{"formula": "Ca4Co3NiO4", "sg": "Fmmm", "xc": "DFT-HSE06", "magnetic moment [μB per atom]": 0.25}
{"formula": "CaZnP(001) surface", "sg": "C2/m", "case": "6.3 Å film", "xc": "PET-MAD-S 1.6 (machine-learned potential)", "surface formation energy [J/m²]": 0.56}
{"formula": "Cs3ReO5", "sg": "Cmcm", "case": "S substituting for O (site 3 of 3), 1 in 20", "xc": "DFT-HSE06", "a-axis lattice constant [Å]": 9.887, "b-axis length [Å]": 8.968, "c [Å]": 9.333, "relative change in volume per atom [%]": 3.530}
{"formula": "Ca6SO2Cl6", "sg": "P-31m", "xc": "r²SCAN+D3(BJ)", "calculated band gap E_g [eV]": 4.26}
{"formula": "cubic dilithium sulfide", "xc": "WC", "remark": "doubtful: it includes the strain energy of another functional's geometry", "E_form [eV/atom]": -1.36, "experimental value": "formation enthalpy = -441.4 kJ/mol (298 K)"}
{"formula": "Ni2GaS3", "sg": "Cc", "xc": "MACE-MPA-0 (machine-learned potential)", "incompressibility [GPa]": 79}
{"formula": "Hf3Ta4NbC8", "sg": "P2/m", "xc": "MS1", "density of states within about 0.4 eV of the Fermi energy [states/eV per atom]": 0.266}
{"formula": "MnAl4", "sg": "I4/m", "xc": "WC", "magnetic moment [μB per atom]": 0.28}